DFT results

Crystal; Symmetry; System; Functional; Volume [Å³ per atom]; experiment
Al3AsSb2; P3m1, trigonal; 2 GPa; r2SCAN; 26; -
Y3GaO6; Cmc21, orthorhombic; -; PBEsol; 13; -
Mg2NiCu; Fm-3m, cubic; -; r2SCAN; 14; -
HgTe; F-43m; -; LDA; 33; volume = 33.50 Å³/atom (diffraction)
Fr2Ga2Bi2O; C2/m; -; PBEsol; 32; -
Cs4H4TeS3; Cm, monoclinic; -; BLYP+D3; 31; -
PbSbO2Br; P21/m; -; r2SCAN; 23; -
Ag5Zn; P-6m2; -; HSE06; 17; -
InBNAs; R3m, rhombohedral; -; PBEsol; 14; -
Cu2SiS3; Cmc21, orthorhombic; under uniaxial strain of -2% in the [100] direction; LDA; 17; -
Sc2AuGa3; P3m1, trigonal; -; PBEsol; 18; -
AlZr3Ti2; P4/mmm; -; r2SCAN; 20; -
ScRhAu2; I4/mmm, tetragonal; -; r2SCAN; 17; -
In4NAs2P; R3m, rhombohedral; -; HSE06; 24; -
Ga4GeBi2Se; I-42m, tetragonal; -; r2SCAN; 28; -
chalcopyrite silver gallium ditelluride; -; -1.5% equibiaxial strain in (110); PBEsol; 29; unstrained AgGaTe2 (I-42d): volume = 29.51 Å³/atom (diffraction)